Simulation summary

Compound	Space group	System	Theory	Remark	Enthalpy of formation [eV atom⁻¹]	lab value
orthorhombic UCo2Ni2Sn	Imm2	(1+1) SL	PBEsol	-	-0.19	-
orthorhombic WO2	Pnma	-	PBEsol	-	-1.79	WO2 (P21/c): formation enthalpy = -589.6 kJ/mol (298 K, Kubaschewski thermochemical tables)
orthorhombic SnPbBi2O4Cl2	Amm2	-	r2SCAN	-	-1.42	-
TaWS4	R3m	2 + 2 superlattice	optB88-vdW	doubtful: it includes the strain energy of another functional's geometry	-1.09	-
RbTlF2	Amm2	3 + 3 superlattice	rev-vdW-DF2	-	-2.23	-
hexagonal ordered FrZn0.5Cd0.5As	P-6m2	(1+1) SL	r2SCAN-L	-	-0.44	-
monoclinic Si4N4SO	Cm	-	HSE06	-	-1.40	-
tetragonal ordered Ba0.5Sr0.5Cu3Si	P-4m2	(1+1) SL	MS-PBEl	doubtful: it includes the strain energy of another functional's geometry	-0.12	-
hexagonal CrMoP2	P-6m2	(4+4) SL	HSE06	-	-0.38	-
orthorhombic NiC	Cmcm	-	MS-B86bl	-	0.60	-
tetragonal MnPtNi6	P4/mmm	(2+2) SL	OFR2	doubtful: it includes the strain energy of another functional's geometry	-0.10	-
delafossite CuAlO2	R-3m	-	RPA@r2SCAN	-	-2.38	-
trigonal ordered Ga0.5Al0.25In0.25Se0.5S0.5	P3m1	(2+2) SL	TPSS	doubtful: it includes the strain energy of another functional's geometry	-0.63	-
orthorhombic Mo4Co2CuNi	Pmm2	(2+2) SL	HSE06	doubtful: it includes the strain energy of another functional's geometry	0.37	-
tetragonal LaIrPdSb2	P4/nmm	-	HSE06	doubtful: it includes the strain energy of another functional's geometry	-1.06	-
monoclinic LaYTa2O8	P2/c	(2+2) SL	r2SCAN	-	-3.57	-
tetragonal ordered Zr4CuAs0.5P0.5	P422	(1+1) SL	LDA	doubtful: it includes the strain energy of another functional's geometry	-0.55	-
tetragonal HfSb2	P4/nmm	-	vdW-DF-cx	doubtful: it includes the strain energy of another functional's geometry	-0.40	-
monoclinic ordered Cs0.5Rb0.5CN	Pm	(1+1) SL	WC	-	-0.21	-
U2AsPS2	P4/nmm	2 + 2 superlattice	PBEsol	-	-1.16	-
orthorhombic CoPdGe2	Pmc21	(1+1) SL	r2SCAN	-	-0.26	-
tetragonal Y6Ga2CN	P4/mmm	(2+2) SL	PBEsol	-	-0.81	-
Ta5Mn	Cmmm	-	PBEsol	-	-0.02	-
rhombohedral Cu3C	R-3c	-	PET-OMat-S (machine-learned potential)	-	0.58	-
orthorhombic WPt2	Immm	-	r2SCAN	-	-0.34	-
tetragonal YNi2B2C	I4/mmm	-	LDA	doubtful: it includes the strain energy of another functional's geometry	-0.57	-
InAlNSb	P-4m2	-	PET-OMat-S (machine-learned potential)	-	-0.11	-
orthorhombic Ta2Nb2Mn3Fe	Pmm2	(2+2) SL	PET-OMat-S (machine-learned potential)	-	-0.18	-
MgAgAs	P4/nmm	-	LDA	doubtful: it includes the strain energy of another functional's geometry	-0.29	-
rhombohedral Mo2Ni3Pt3	R-3m	(1+1) SL	r2SCAN	doubtful: it includes the strain energy of another functional's geometry	0.01	-
tetragonal RhAuCd2In2	P4mm	(3+3) SL	HSE06	-	-0.25	-
trigonal Ru3Co2Cu	P3m1	-	HSE06	doubtful: it includes the strain energy of another functional's geometry	0.08	-